Simulation summary

hexagonal boron nitride, +1.5% biaxial strain in the (0001) plane by rev-vdW-DF2 (remark: doubtful) -> reciprocal of the direction-averaged inverse hole effective mass 1.181 m_0
TaGeC2 (space group P63mc) by PET-MAD-S 1.6 (machine-learned potential) -> elastic constant C$_{44}$ 64.08 GPa
WReS2Te2 (space group P-6m2) by PBE+D3(BJ) -> enthalpy of formation -0.19 eV atom⁻¹
In$_2$GaN$_3$ (space group I4/mmm) by PET-OMat-S (machine-learned potential) -> enthalpy of formation 0.22 eV atom⁻¹
Ti3Nb3Al2C4 (space group P-3m1), -3% biaxial strain in the (10-10) plane by SevenNet-l3i5 (machine-learned potential) -> cell volume per atom 12.8 A^3/atom
O3-type sodium chromium disulfide (space group R$\bar{3}$m) by DFT-PBEsol -> lowest zone-center optical phonon frequency (negative if imaginary) 142.3 cm^-1
Au$_3$In$_5$Sn$_3$Sb (space group Amm2) by PET-OMat-S (machine-learned potential) -> enthalpy of formation -0.11 eV atom⁻¹
In$_2$PAs (space group P$\bar{4}$m2) by PBE0 -> calculated bandgap 1.60 eV
ScAlO3 (space group R3c) by vdW-DF-C09 -> calculated E$_g$^dir 4.852 eV
LaTiGe (space group P4/nmm) by DFT-PBE -> net spin moment 0.05 Bohr magnetons per atom
BiCu$_3$S$_3$ (space group R$\bar{3}$), +1.6% biaxial strain in the (0001) plane by DFT-PBE -> calculated bandgap 0.45 eV [experimental value: unstrained BiCu3S3 (wittichenite, P212121): band gap 1.2 eV]
gamma-tungsten trioxide by DFT-PBE -> c lattice constant 7.845 Å, density 6.709 g/cm^3, ∠(a, c) of the conventional cell 90.00 ° [experimental value: a = 7.297, b = 7.528, c = 7.68 Å (monoclinic, powder, P21/n setting, XRD Rietveld refinement, on the paper's own axes), density 7.2 g/cm³ (monoclinic)]
bismuth sulfide, nanosheet, +1.5% uniaxial strain along a shortest lattice vector by PBE+D3 -> effective mass of electrons 0.15 m_0
In$_3$PAs$_2$ (space group Imm2) by DFT-r2SCAN (remark: doubtful: it includes the strain energy of another functional's geometry) -> enthalpy of formation -0.39 eV atom⁻¹
ZrAs2 (space group Pnma), +3% biaxial strain in the (100) plane by DFT-PBE -> maximum first-shell bond length around arsenic 3.100 Å, ε$_{zz}$ (z normal to the (100) plane) -2.049 %
AgGaSeTe (space group I2$_1$2$_1$2$_1$) by PET-OMat-S (machine-learned potential) -> enthalpy of formation -0.36 eV atom⁻¹